DFT results

VASP (PBE) gives Ga2In2P3As on GaAs at −1% strain, cation first (remark: positive if it keeps its carrier in the second material) a ΔE$_{v}$ of 0.211 eV and a conduction band edge offset of 0.0456 eV. Our DFT code (r2SCAN) predicts that gallium-doped Ge–10% Si alloy grown at 600 °C with a dopant concentration of 10^20.11 cm⁻³ has a log10 of the hole concentration in cm⁻³ of 20.11 and a μ − μ$_{sat}$ of -0.376 eV. r2SCAN+rVV10 predicts that CaAlTeI$_{3}$ [P2$_{1}$/m] has a volume of 37.9 Å^3/atom. r²SCAN predicts that Ti2WC3 [C2/m] has a calculated density of 8.62 g/cc, a cohesive energy (E$_{coh}$) of 7.40 eV atom⁻¹ and a total density of states (TDOS) at E$_{F}$ of 0.30 per eV per atom. r²SCAN predicts that the (110) surface of Ac4Sb3 [I-43d] has a surface energy of 0.77 J/m^2. HSE (33% exact exchange) with PBEsol spin-orbit shift gives CuI with Li impurities at 10^15.1 cm⁻³, grown at 200 °C under conditions corresponding to 1 on a scale from anion-poor (0) to anion-rich (1) an acceptor binding energy of 0.150 eV. r²SCAN gives AlB2-type NbB$_{2}$ [P6/mmm] a volume of 9.2 Å^3/atom. r2SCAN+rVV10 gives ThGeSe [I4/mmm] a calculated density of 8.86 g/cc, a decomposition energy (negative if stable) of -106 meV per atom, a cohesive energy (E$_{coh}$) of 5.84 eV atom⁻¹ and a total density of states (TDOS) at E$_{F}$ of 0.17 per eV per atom. In the lab, ThGeSe (phase not stated) shows a density of 8.91 g/cm³ (tetragonal, calculated from lattice parameters). Our DFT code (PBEsol) gives SiO2: α-quartz with 1 C and 2 H added, in charge state +2, structure 60b75d an E − E$_{initial}$ of -4.28 eV. r2SCAN+rVV10 predicts that Th$_{3}$O$_{4}$Se$_{2}$ [I4/mmm] has a calculated density of 9.64 g/cc, a decomposition energy (negative if stable) of 4 meV per atom and a cohesive energy (E$_{coh}$) of 7.54 eV atom⁻¹. r2SCAN+rVV10 predicts that K$_{2}$La$_{6}$Te$_{7}$ [Fm-3m] has a net spin moment of 0.00 μB/atom. r2SCAN+rVV10 gives Y2MgSe4 [Fd-3m] a calculated density of 4.42 g/cc, a decomposition energy (negative if stable) of 7 meV per atom and a cohesive energy (E$_{coh}$) of 5.02 eV atom⁻¹. r2SCAN+U predicts that CsCo$_{3}$O$_{6}$ [P-31m] has a calculated band gap of 1.71 eV. r2SCAN+rVV10 gives the (100) surface of PbHfSi2O8 [Pmma] a depth of the valence band maximum below the vacuum level in semilocal DFT of 8.23 eV and a semi-local DFT electron affinity (EA) of 6.27 eV. r²SCAN predicts that LaScO$_{3}$ [R3c] has a calculated E$_{g}$ (direct) of 4.69 eV. In the lab, LaScO3 (Pnma) shows a band gap of 6.0 eV (onset of optical conductivity). r2SCAN+rVV10 predicts that Ba$_{3}$NiRh [P-6m2] has a largest local moment of 0.09 Bohr magnetons, a saturation magnetisation μ_0M_s of 0.06 T, an abs(P(E$_{F}$)) of 23 % and an energy gain of the FM state over the most stable alternative spin configuration of 90 meV per magnetic atom. r2SCAN+rVV10 predicts that the (0001) YZr$_{2}$Po$_{3}$Te$_{3}$ surface [P-31m] has a WF of 5.45 eV. Our DFT code (LDA) gives TiN on 1.4 nm HfO2 and 0.5 nm SiO2, oxygen plane with 2 N, contact plane with 2 Sc a gate threshold voltage of -0.194 V, a log10 gate leakage of 0.904 A/cm², a sheet carrier concentration in the channel of 19.0 10¹²/cm², an effective work function φ$_{eff}$ of 4.00 eV and a W$_{sep}$ of 7.50 J/m^2. HSE06, with the vacuum from r2SCAN+rVV10 predicts that the (100) surface of PbHfO4 [Cmmm] has an IP (HSE06) of 8.57 eV and an electron affinity χ calculated with HSE06 of 6.00 eV. r²SCAN gives La2NiGa [Amm2] a volume of 25.9 Å^3/atom. HSE06 predicts that BaGe$_{2}$Cl$_{6}$ [C2/m] has a calculated band gap of 3.45 eV. Our DFT code (PBEsol) predicts that Si: the Si(001) surface with 1 C and 2 H added, and 2 Si removed, structure 804fb5 has an E − E$_{initial}$ of 0.31 eV. Our DFT code (PBEsol) gives GaN: GaN with 1 C, 1 Si and 2 H added, and 1 Ga removed, in charge state +2, structure 377bdc an E − E$_{initial}$ of -4.07 eV. r²SCAN gives the (21-30) Zr$_{5}$CuSb$_{3}$ surface [P6$_{3}$/mcm] a surface energy of 1.43 J/m^2.